crystal & space group & case & method & result & measured \\
\hline
platinum monogermanide (PtGe) & F-43m, #216 & - & RPBE & volume per atom 23.2 Å³/atom & PtGe (Pnma): volume = 16.08 Å³/atom (diffraction) \\
Sn$_2$PtSe$_6$ & P-3m1, #164 & -2.4% uniaxial strain along [11-20] & LDA & volume per atom 22.9 Å³/atom & - \\
Hf$_3$SnO$_8$ & P-4m2, #115 & - & LDA & electron effective mass m* 0.45 m_0 & - \\
NiCo2S4 & Fd-3m & +3% uniaxial strain along [001], other dimensions held & PBE & calculated E$_g$ 0.00 eV & unstrained NiCo2S4 (spinel, Fd-3m): band gap = 0 eV (metallic, no gap) \\
SbPbPO$_6$ & P312, #149 & - & PBE & formation energy from the elements -1.53 eV/atom & - \\
Ba2FeTaO6 & P4/mmm & - & PBE & volume per atom 13.9 Å³/atom & - \\
NiAu & R-3m, #166 & -3% biaxial strain in the (0001) plane & RPBE & magnetization M 0.21 μ_B/atom & - \\
Mg2CdZn2Te5 & Imm2 & +0.75% biaxial strain in the (010) plane & PBEsol & calculated E$_g$ (direct) 1.280 eV & - \\